Calculated properties

In4P3Sb (R3m) by DFT-PBEsol -> bulk modulus B0 58 GPa
Ge3Si (R3m), -2.25% biaxial strain in the (0001) plane, other dimensions held by Tersoff (force field) -> lowest optical phonon frequency at Γ (imaginary shown as negative) 123.9 cm-1
Pd1 Si4 Ta1 (F222, orthorhombic), P = 20 GPa by DFT (LDA) -> average DOS within approximately ±0.2 eV of the Fermi level 0.568 states/eV per atom
Mg1 N2 Si1 (P3m1, trigonal), (0001) in-plane biaxial strain of +1.5% by DFT-PBE -> ε(0) 10.2; vs experimental value: unstrained Mg1 N2 Si1 (Pna21): static permittivity 10 (powder)
RuCo2Si6 (P-3m1), +1% biaxial strain in the (11-20) plane by DFT (LDA) (remark: doubtful) -> energy relative to the unstrained structure 2.302 meV/atom
O6 Pb1 Sn1 Ti2 (P4/mmm, tetragonal), P = 6 GPa by DFT-PBE -> unit-cell parameter a 3.916 Å, unit-cell parameter c 7.830 Å, mass per unit volume 7.160 g/cm³, mean nearest-neighbour distance 2.116 Å, shortest Sn–neighbor distance in the first coordination shell 2.755 Å, d_max from Sn to its first coordination shell 2.769 Å
C2 Co6 Mg1 Ti1 (P4/mmm, tetragonal), ε_[100] = +1%, uniaxial by DFT-r2SCAN -> V/N 10.4 Å^3/atom
TiSn2SSe5 (P3m1), -1.5% uniaxial strain along [11-20] by r²SCAN+D3(BJ) -> V/N 24.2 Å^3/atom
ordered In₁.₅Ga₀.₅O₃ (R3, rhombohedral), (0001) in-plane biaxial strain of -3% by HSE06@PBE -> calculated band gap 3.11 eV
Cu1 Pt1 (Pm3̄m, cubic), P = 12 GPa by DFT-PBE -> calculated band gap 0.00 eV
K6 Mn1 O4 (P6₃mc, hexagonal), antiferromagnetic order between adjacent (0001) planes by DFT-PBEsol -> net magnetic moment μ 0.00 μB per atom
Sn5Ge3 (P-43m) by DFT-PBE -> V/N 31.9 Å^3/atom
Ge7 Si1 Sn4 (P3m1, trigonal), (0001) in-plane biaxial strain of +0.8% by DFT (LDA) -> out-of-plane strain normal to (0001) -0.341 %
Fe9 Sn4 Y1 (I4/mcm, tetragonal) by DFT-PBE -> unit-cell parameter a 8.563 Å, unit-cell parameter c 12.21 Å
Ho5 Ni1 Pb3 (P6₃/mcm, hexagonal) by DFT-PBE -> formation energy -0.52 eV atom⁻¹
Ag9 Au1 In2 (Cmmm, orthorhombic), (001) in-plane biaxial strain of -1.2% by DFT-PBE -> average DOS within approximately ±0.4 eV of the Fermi level 0.293 states/eV per atom, average in-plane stress (tensile positive) -1.190 GPa